Formula, Symmetry, Case, Functional, Remark, Result, experimental value
ZrGeO4, Cmmm, -1.5% biaxial strain in the (001) plane, HSE, -, calculated electronic band gap 3.1 eV, -
TiAgAl5, P4/mmm, -, SCAN, -, ΔE_f -0.2 eV per atom, -
tetragonal SnSi₂Ge₃, #119, +2% strain applied along the [001] axis, GGA-PBEsol, -, volume per atom 24 A^3/atom, -
monoclinic SnPbGe₃Si₃, #6, -, r²SCAN, -, volume per atom 25 A^3/atom, -
Ta2CrMn2Co, C2/m, -, GGA-PBEsol, -, DOS within ~0.2 eV of E_F 1.343 states/eV per atom, -
Fe2PtPd, P4/mmm, -, EAM (force field), without LO-TO splitting, highest optical phonon frequency at Γ 247 cm⁻¹, -
hexagonal LaPt₃Al₂, #191, strained +6.75% in shear between [0001] and [112̄0], GGA-PBEsol, without LO-TO splitting, highest optical phonon frequency at Γ 393 cm⁻¹, -
triclinic Zr₅Sn₃O₁₆, #1, -, rigid-ion Morse (force field), doubtful: the cell isn't fully relaxed, bulk modulus K 256 GPa, -
monoclinic ordered Sc₀.₃₇₅In₀.₃₇₅Al₀.₁₂₅Ga₀.₁₂₅N, #10, -, r2SCAN+D3(BJ), doubtful, hole effective mass (harmonic mean over directions) 0.532 mₑ, -
C5N4, R3c, at 1.5 GPa, r2SCAN+D4, -, volume per atom 13 A^3/atom, -
tetragonal Al₄NSb₃, #121, -, MACE-MPA-0 (machine-learned potential), without LO-TO splitting, highest optical phonon frequency at Γ 504 cm⁻¹, -
rhombohedral ordered SnS₀.₃₇₅Se₀.₁₂₅Te₀.₅, #166, -, r²SCAN, -, min. optical phonon freq. at Γ (imag. as negative) -75.38 cm⁻¹, -
TaW5, Cmmm, -, EAM (force field), -, volume per atom 16 A^3/atom, -
MgAl2O4, Cmcm, -0.5% uniaxial strain along [001], GW (G0W0@r2SCAN), -, calculated electronic band gap 8.4 eV, -
monoclinic In₃P₂Sb, #8, -, AM05, doubtful: it includes the strain energy of another functional's geometry, ΔE_f -0.1 eV per atom, -
monoclinic ordered LiSn₀.₅Ge₀.₅Se₀.₅S₁.₅, #8, -, HSE, -, volume per atom 23 A^3/atom, -
BaPdZn2Ga, Imm2, at 2 GPa, HSE12s, -, calculated electronic band gap 0.0 eV, -
tetragonal GaAl₂P₂Sb, #119, -, HSE, -, "calculated direct gap E_g,dir 1.776 eV", -
Rh4Ni, I4/m, at 10 GPa, LDA (VWN), -, calculated electronic band gap 0.0 eV, -
In4AlAs2P3, Imm2, -, DFT-LDA, -, volume per atom 25 A^3/atom, -
L12 TiPd₃, -, -, vdW-DF2, -, volume per atom 16 A^3/atom, volume 13.94 Å³/atom (diffraction)
Hf3Se, Cmcm, -, r2SCAN+rVV10, -, volume per atom 20 A^3/atom, -
tetragonal YZr₂Al, #123, -, rVV10, -, volume per atom 23 A^3/atom, -
rhombohedral Ra₂LaSbO₆, #148, +1.5% strain applied along the [112̄0] axis, GGA-PBEsol, -, volume per atom 16 A^3/atom, -